DFT results

GaBAs2 [P-4m2], at 3 GPa by PBE0-1/3 -> theoretical smallest direct gap 2.557 eV
Ag, uniaxial strain ε = +2% along [110] by WC -> density of states within about 0.2 eV of the Fermi level 0.260 states/eV per atom, mean Fermi velocity 14.46 10⁵ m/s, Drude plasma energy (mean over directions) 9.267 eV, resistivity times mean free path, ρλ (mean over directions) 8.425 10⁻¹⁶ Ω m², energy relative to the unstrained cell 1.381 meV/atom, uniaxial stress, positive in tension 1.636 GPa [experiment: unstrained Ag (Fm-3m): plasma energy 8.9 eV (Drude fit to optical data)]
CoAu3 [P4/mmm] by AM05 (remark: not the ground state) -> magnetic moment 0.45 μB/atom
InGaN2 [R-3m], -0.8% biaxial strain in the (10-10) plane by LAK -> energy relative to the unstrained cell 1.896 meV/atom, mean in-plane stress, positive in tension -3.088 GPa